DFT results

monoclinic YAgSe₂ (space group No. 12) | DD-r²SCANH | calculated band gap: 3.0 eV
tetragonal CdTlCl (space group No. 129) | HSE06 hybrid DFT | calculated band gap: 0.0 eV
orthorhombic InGaS₃ (space group No. 36) | DFT-LDA | calculated band gap: 1.5 eV [measured: InGaS3 (P61): band gap = 2.73 eV (imaging spectroscopic ellipsometry)]
hexagonal Ca₂NI (space group No. 194), (10-10) in-plane biaxial strain of +1% | GGA-PBEsol | calculated band gap: 2.2 eV
SrMg2Sb2 (space group P-3m1) | DFT-LDA | calculated band gap: 0.8 eV
Sr2Cd3O5 (space group Cmmm) | r²SCAN+rVV10 | calculated band gap: 0.0 eV
2H-WTe₂ | EV93 | calculated band gap: 1.0 eV [measured: WTe2 (1T' monolayer, Pmn21): band gap = 0.06 eV (monolayer, film, ARPES)]
tetragonal Ga₂AlN₃ (space group No. 119), uniaxial [110] strain of -0.8% | r2SCAN meta-GGA | calculated band gap: 2.9 eV [measured: Ga2AlN3 (alloy, P63mc): band gap = 4.09 eV (film, photoluminescence peak)]
layered perovskite Rb₂MnF₄ | r²SCAN+rVV10 (remark: not the ground state) | calculated band gap: 2.1 eV
orthorhombic Sc₂S₂Se (space group No. 71), uniaxial strain ∥ [001]: +2%, transverse dimensions constant | M06 | calculated band gap: 3.0 eV
tetragonal ordered In₀.₅Ga₀.₂₅Al₀.₂₅As (space group No. 121) | B1WC | calculated band gap: 1.0 eV
tetragonal BaSrPt (space group No. 107) | DFT-LDA | calculated band gap: 0.0 eV
CuNiO2 (space group C2/m) | HSE06 hybrid DFT (remark: doubtful: it relaxed to a cell whose proportions differ from the given one's by over 8%) | calculated band gap: 0.9 eV [measured: CuNiO2 (phase not stated): band gap = 2.4 eV (sol-gel film, grain size 115 nm)]
Tl2Au4SbBi (space group Fmmm) | HSE06 hybrid DFT | calculated band gap: 0.0 eV
monoclinic ordered MgLaAgSi₁.₅Ge₀.₅ (space group No. 5) | HISS+SOC | calculated band gap: 0.0 eV
trigonal AlGeSb (space group No. 164) | optPBE-vdW | calculated band gap: 0.0 eV
orthorhombic ordered SrRu₂SiAs₀.₅P₀.₅ (space group No. 38), uniaxial [010] strain of -2% | optB88-vdW | calculated band gap: 0.0 eV
BeCd3Se2Te2 (space group Fmm2) | DD-r²SCANH | calculated band gap: 2.0 eV
orthorhombic SiH₃I (space group No. 31), at 1.5 gigapascals | DD-r²SCANH | calculated band gap: 5.3 eV
hexagonal Rb₂AgCuTe₂ (space group No. 187), in the unit cell of K₂AgCuTe₂ | HSE06 hybrid DFT | calculated band gap: 1.5 eV
tetragonal Au₂CuSi (space group No. 123) | HSE06 hybrid DFT | calculated band gap: 0.0 eV
triclinic ZnPbSn₂P₃Sb (space group No. 1) | HSE06 hybrid DFT | calculated band gap: 0.5 eV
monoclinic Hf₂PtS₄Se₂ (space group No. 12) | r2SCAN meta-GGA | calculated band gap: 0.8 eV
MgHg3Te4 (space group P-4m2) | HSE06 hybrid DFT | calculated band gap: 0.6 eV
tetragonal ordered AlP₀.₇₅As₀.₂₅ (space group No. 121) | HSE06 hybrid DFT | calculated band gap: 2.1 eV
monoclinic In₂SSe₂ (space group No. 8) | r2SCAN meta-GGA | calculated band gap: 1.2 eV
tetragonal HfZr₂PbO₈ (space group No. 121), at 2.5 gigapascals | r²SCANh | calculated band gap: 3.5 eV
monoclinic ScSbSe₃ (space group No. 11), uniaxial [100] strain of +2% | HSE06+D3(BJ) | calculated band gap: 1.0 eV
tetragonal SrCuO₂, uniaxial strain ∥ [100]: +2.25%, transverse dimensions constant | r²SCAN+D3(BJ) | calculated band gap: 0.0 eV [measured: SrCuO2 (Cmcm): optical gap = 1.42 eV (roughly, for light polarised along the Cu–O chains, at 300 K, by optical absorption and photoreflectance, on a single crystal)]
FrK3I4 (space group Cmmm) | HSE06 hybrid DFT | calculated band gap: 4.6 eV
2H-VSe₂ (space group No. 194) | HSE06 hybrid DFT | calculated band gap: 0.6 eV
tetragonal ZrCdGa₂ (space group No. 123) | BEEF-vdW | calculated band gap: 0.0 eV